With HSE06+D3(BJ), we obtain for hexagonal MoSnS<sub>2</sub>Se<sub>2</sub> [P-6m2] a formation enthalpy of -0.39 eV/atom.

Calculations on In2Ga3Sb5 [Imm2] with r2SCAN meta-GGA yield a formation enthalpy of -0.22 eV/atom.

Calculations on hexagonal Zr<sub>3</sub>IrCu<sub>2</sub>Zn<sub>3</sub> [P-62m] with DFT (PBEsol) (remark: without LO-TO splitting) yield a highest-frequency Γ mode without LO–TO splitting of 233 cm^-1.

As measured, unstrained AlP (phase not stated) has a smallest direct gap of 3.62 eV (77 K). Calculations on tetragonal aluminum monophosphide (AlP) [P4<sub>2</sub>/mnm] ((100) plane strained biaxially by +3%) with DFT (PBEsol) yield a calculated lowest direct bandgap of 1.218 eV.

With MS2, we obtain for monoclinic Ba<sub>3</sub>SrAsSe<sub>2</sub>I [Pm] (remark: doubtful: it includes the strain energy of another functional's geometry) an enthalpy of mixing ΔH<sub>mix</sub> from the P2/m end members Ba<sub>4</sub>AsSe<sub>2</sub>I and Sr<sub>4</sub>AsSe<sub>2</sub>I of 10.86 meV/atom.

With HSE06 hybrid DFT, we obtain for triclinic dicalcium diarsenate (Ca<sub>2</sub>As<sub>2</sub>O<sub>7</sub>) [P-1] a calculated bandgap of 5.53 eV.

Calculations on Al2RuCu [Fm-3m] with PET-OMat-S (machine-learned potential) yield a formation enthalpy of -0.44 eV/atom.

With WC, we obtain for tetragonal Mo<sub>3</sub>Rh<sub>2</sub>Cu<sub>3</sub> [P-4m2] a DOS within ~0.2 eV of E<sub>F</sub> of 0.795 states/eV per atom.

With r2SCAN meta-GGA, we obtain for tetragonal aurous chloride (AuCl) [I4<sub>1</sub>/amd] (remark: doubtful) a mean NN distance of 2.307 angstrom, a minimum distance from Au to its nearest neighbors of 2.307 angstrom and a longest center-to-vertex distance in the Au coordination polyhedron of 2.307 angstrom.

With DFT-LDA, we obtain for tetragonal Cu<sub>2</sub>CrS<sub>4</sub> [P-42m] ((001) plane strained biaxially by +1%) a softest optical mode frequency at q = 0 (negative if unstable) of 93.71 cm^-1.

With B1WC, we obtain for monoclinic ZnGaAlS<sub>2</sub>O<sub>2</sub> [C2] ((001) plane strained biaxially by +2%) a calculated lowest direct bandgap of 2.800 eV, a strain energy E<sub>s</sub> of 6.670 meV/atom and an average in-plane stress (tensile positive) of 3.389 GPa.

Calculations on hexagonal Ti<sub>4</sub>ZnInN<sub>2</sub> [P-6m2] (-1% uniaxial deformation along [1-100]) with AM05 yield a DOS within ~0.2 eV of E<sub>F</sub> of 0.482 states/eV per atom.

In the lab, NaSbTe2 (cubic, Fm-3m) shows a density of 5.24 g/cm³ (calculated from lattice parameters; quenched, metastable). Calculations on tetragonal NaSbTe<sub>2</sub> [P4mm] with HSE06 hybrid DFT yield a density ρ of 5.162 g/cm^3, a mean NN distance of 2.914 angstrom, a lattice parameter along the a axis of 4.381 angstrom, a length of lattice vector c of 6.704 angstrom and an average of the 6 shortest interatomic distances from the Na site of 3.186 angstrom.

When GaS (3-layer polytype, R-3m) is measured, the band gap is 2.55 eV (film, room-temperature photoluminescence). With HSE06+D3(BJ), we obtain for rhombohedral gallium monosulfide (GaS) [R-3m] (-3% uniaxial deformation along [11-20]) a calculated bandgap of 2.39 eV.

Calculations on trigonal Hf<sub>2</sub>TiAu<sub>9</sub> [P-3m1] with PBEsol+DMFT yield a calculated bandgap of 0.00 eV.

With r2SCAN-L, we obtain for cubic Cu<sub>2</sub>Si [Fm-3m] a formation enthalpy of 0.09 eV/atom.